B1 ScN, +1.5% biaxial strain in the (001) plane | LDA | atomic volume: 11.1 Å^3/atom [observed: unstrained ScN (Fm-3m): volume 10.94 Å³/atom (diffraction)]
Mg$_{3}$AsBi (Cmme, No. 67) | AM05 (remark: doubtful: it relaxed to a cell whose proportions differ from the given one's by over 8%) | formation energy: -0.22 eV/atom
K3TaO8 (I-42m), -1.5% biaxial strain in the (001) plane | r2SCAN+D3(BJ)-ATM | static k value: 9.7
Sn$_{3}$VS$_{7}$Se (P3m1, No. 156) | PBE+D3(BJ) | theoretical density: 4.536 g/cm^3 | average nearest-neighbor distance: 2.535 angstrom | cell length a: 3.590 angstrom | c-axis lattice parameter: 23.30 angstrom | average distance from the V site to its 6 nearest neighbors: 2.486 angstrom